Simulation summary

crystal, symmetry, case, functional, remark, result, measured
Ge26Te3Se, "Pm, no. 6", -, DFT-HSE06, -, calculated least direct gap 0.09 eV, -
Ba3Hf5O13, "Pmma, no. 51", (001) surface, DFT-r2SCAN, "on (001), C next to Hf, H to O", energy of CH4's fragments side by side in r2SCAN 0.95 eV, -
Ra2Sr2Ta3NbO14, Pmm2, -, DFT-HSE06, -, magnetic moment 0.00 μB/atom, -
Ba2SrFe2O6, "I4/mmm, no. 139", -, r2SCAN+U, -, calculated band gap 2.35 eV, -
Li2NH, "Pnma, no. 62", "ion: Li, by: vacancy, directions: 3", a learned potential (on structures that it relaxed and DFT didn't), -, "migration barrier for Li by vacancies in all three directions, by a learned potential 0.33 eV", -
Cr3MoO6, R3, -, r2SCAN+U, -, density 5.63 g/cm³; energy above competing phases 15 meV/atom, -
GaAsO4, "P2/c, no. 13", "V_{O}[0], O-rich regime", DFT-r2SCAN, -, formation energy 2.82 eV, -
Sc2SbSe, "Pbam, no. 55", -, DFT-r2SCAN, -, density 5.15 g/cm³; energy above competing phases -28 meV/atom; cohesive energy 4.79 eV/atom; states at Fermi level 0.40 per eV per atom, -
Mg2ZnAs2, "P3m1, no. 156", -, DFT-r2SCAN, -, density 4.39 g/cm³; energy above competing phases 8 meV/atom; cohesive energy 2.73 eV/atom, -
RhZnAl, I4mm, (001) surface, DFT-PBEsol, -, surface energy 1.22 J/m2, -
Co10Te3, "P6_3/mmc, no. 194", -, DFT-r2SCAN, -, formation energy 0.13 eV/atom, -
FeReO5, P4/n, (001) surface, r2SCAN+U+rVV10, -, ionization potential 8.24 eV, -
CsSc13In12Hf5Se36, "P2/m, no. 10", -, r2SCAN+rVV10, -, magnetic moment 0.00 μB/atom, -
Mg5Al2Te4Se4, I-4m2, -, r2SCAN+rVV10, -, volume 29.9 Å³/atom, -
Ag2Cd2AlV3O12, "Cc, no. 9", (11-1) surface, DFT-PBEsol, perhaps lowered by a distortion, surface energy 0.60 J/m2, -
Co2FeAl, "P4/mmm, no. 123", (103) surface, DFT-r2SCAN, -, surface energy 2.62 J/m2, -
MoB, "Pnma, no. 62", -, DFT-r2SCAN, -, volume 10.3 Å³/atom, MoB (I41/amd): volume 10.23 Å³/atom (diffraction)
LiLu2CuSe4, "P2_1/c, no. 14", (011) surface, DFT-r2SCAN, -, ionization potential 4.92 eV, -
Ti2Si3As, "I-4m2, no. 119", -, DFT-r2SCAN, -, calculated band gap 0.00 eV, -
Zr3Ru2OsB3, "Amm2, no. 38", (131) surface, DFT-r2SCAN, -, surface energy 2.72 J/m2, -
TaNb2O3, "P4/mmm, no. 123", -, DFT-PBEsol, -, density 9.35 g/cm³; energy above competing phases -7 meV/atom; states at Fermi level 0.38 per eV per atom, -
KHC2O, "P1, no. 1", -, r2SCAN+rVV10, -, volume 12.1 Å³/atom, -
NbReO6, P-421m, (001) surface, r2SCAN+rVV10, -, ionization potential 8.38 eV, -
Ca3Be4P4F2, "I4/mmm, no. 139", -, DFT-r2SCAN, -, volume 15.0 Å³/atom, -
TaS, "I4_1md, no. 109", -, r2SCAN+rVV10, -, formation energy -0.86 eV/atom, -
GaAl(BO3)2, Cc, -, DFT-r2SCAN, -, shear modulus 38 GPa; Young's modulus 96 GPa, -
Be4TeO7, "F-43m, no. 216", -, DFT-r2SCAN, -, volume 9.1 Å³/atom, volume 9.06 Å³/atom (diffraction)
Ti2TaPo(PO4)6, "R3, no. 146", -, r2SCANh, the magnetic order is undecided, largest atomic moment 0.12 μB; magnetisation 0.00 T, -
FeCoB8, "Fdd2, no. 43", -, DFT-r2SCAN, -, volume 7.2 Å³/atom, -
Mg7Zn8AlOF31, "Cmm2, no. 35", -, r2SCAN+rVV10, -, bulk modulus 116 GPa, -
MgTaF7, "Imma, no. 74", -, r2SCAN+rVV10, -, magnetic moment 0.00 μB/atom, -
Pd6Ge2Te, "P-62m, no. 189", (0001) surface, DFT-r2SCAN, "on the Pd3Te2 side of (0001), with the saddle 0.07 eV below the gas", barrier to splitting gaseous H2 in r2SCAN 0 eV, -